Computed values

tetragonal Eu-Ga-Al compound EuGa₂Al₂ (space group I4/mmm) was studied in DFT (r2SCAN), where its ΔHf equals -0.49 eV per atom. monoclinic sodium scandium tungsten oxide NaScW₂O₈ (space group P2) was studied in DFT (r2SCAN), where its volume equals 11.9 Å³ per atom. tetragonal gadolinium nickel oxide Gd₂NiO₄ (space group I4/mmm) was studied in DFT (PBE), where its volume equals 12.9 Å³ per atom. Fe2O3 (space group C2/c) was studied in r2SCAN+U, where its volume equals 10.5 Å³ per atom. In experiments on Fe2O3 (R-3c), the volume is 10.06 Å³/atom (diffraction). rhombohedral thallium bismuth telluride TlBiTe₂ (space group R3̄m) was studied in DFT (r2SCAN), where its ρ_calc equals 7.78 g/cm3, its signed distance to the hull of all other phases (positive above) equals -40 meV/atom and its atomisation energy per atom equals 2.58 eV per atom. As measured, it has a density of 8.06 g/cm³ (rhombohedral, experimental density). Within DFT (r2SCAN), monoclinic titanium tungsten oxide TiWO₄ (space group P2₁/c) is found to have a calculated energy gap of 0.00 eV. Within r2SCAN+U fit to orders, mean field, CsV(SO4)2 (space group P-3) is found to have a mean-field Curie temperature from energy mapping of 4 K. rhombohedral manganese molybdenum oxide MnMo₂O₇ (space group R3̄) was studied in r2SCAN+U, where its volume equals 19.6 Å³ per atom. Within hybrid DFT (HSE06), trigonal AgInP₂Se₆ (space group P3̄1c) is found to have a calculated direct gap Eg^dir of 1.58 eV. Within DFT (r2SCAN), NbFeSb half-Heusler is found to have a volume of 17.3 Å³ per atom. Within DFT (r2SCAN), LaMnO(BO3) (space group Pnma) is found to have a magnetic moment per atom of 0.00 μB per atom. hexagonal TlAs₄O₆I (space group P6/mmm) was studied in r2SCAN+rVV10, where its ρ_calc equals 5.46 g/cm3, its signed distance to the hull of all other phases (positive above) equals -3 meV/atom and its atomisation energy per atom equals 3.97 eV per atom. Within hybrid DFT (HSE06), rhombohedral mercury platinum fluoride HgPtF₆ (space group R3̄m) is found to have a calculated direct gap Eg^dir of 3.88 eV, a ρ_calc of 6.19 g/cm3 and a signed distance to the hull of all other phases (positive above) of 76 meV/atom. Experimentally, HgPtF6 (LiSbF6 type, R-3) has a density of 7.55 g/cm³ (powder). hexagonal Hf-Ni-Sn compound Hf₂Ni₂Sn (space group P6₃/mmc) was studied in DFT (r2SCAN), where its magnetic moment per atom equals 0.00 μB per atom. Eu2AlSiO6 (space group Fm-3m) was studied in DFT (r2SCAN), where its ΔHf equals -3.27 eV per atom. orthorhombic cerium iron nickel silicide CeFe₂Ni₂Si (space group Cmmm) was studied in DFT (r2SCAN), where its ΔHf equals -0.34 eV per atom. triclinic SbAsF₈ (space group P1) was studied in rev-vdW-DF2, where its magnetic moment per atom equals 0.00 μB per atom. tetragonal lithium cobalt fluoride LiCoF₄ (space group I4₁md) was studied in DFT (r2SCAN), where its ρ_calc equals 3.74 g/cm3, its signed distance to the hull of all other phases (positive above) equals 22 meV/atom and its atomisation energy per atom equals 4.14 eV per atom. hexagonal La₃HfGe₂As₃ (space group P6₃/mcm) was studied in DFT (r2SCAN), where its ΔHf equals -1.14 eV per atom. cubic barium copper rhenium oxide Ba₂CuReO₆ (space group Fm3̄m) was studied in DFT (r2SCAN), where its volume equals 13.6 Å³ per atom. LiBO2 (space group Cmc21) was studied in DFT (r2SCAN), where its ρ_calc equals 2.17 g/cm3, its signed distance to the hull of all other phases (positive above) equals 21 meV/atom and its atomisation energy per atom equals 5.90 eV per atom. When LiBO2 (phase not stated) is measured, the density is 2.18 g/cm³ (298 K, monoclinic). hexagonal Ir-Zr-Al compound Ir₂ZrAl (space group P6₃/mmc) was studied in DFT (PBE), where its ΔHf equals -0.84 eV per atom. Within DFT (r2SCAN), Cr2WO6 (space group P-31m) is found to have a ρ_calc of 7.13 g/cm3, a signed distance to the hull of all other phases (positive above) of 23 meV/atom and an atomisation energy per atom of 5.93 eV per atom. When Cr2WO6 (P42/mnm) is measured, the density is 6680 kg/m³. Within r2SCAN+rVV10, monoclinic silver manganese fluoride AgMnF₄ (space group P2₁/c) is found to have a ρ_calc of 5.13 g/cm3, a signed distance to the hull of all other phases (positive above) of -8 meV/atom and an atomisation energy per atom of 4.03 eV per atom.